## ilmenite FeTiO3
optB88-vdW results
mean atomic volume: 10.4 A^3/atom
observed: volume = 10.53 Å³/atom (diffraction)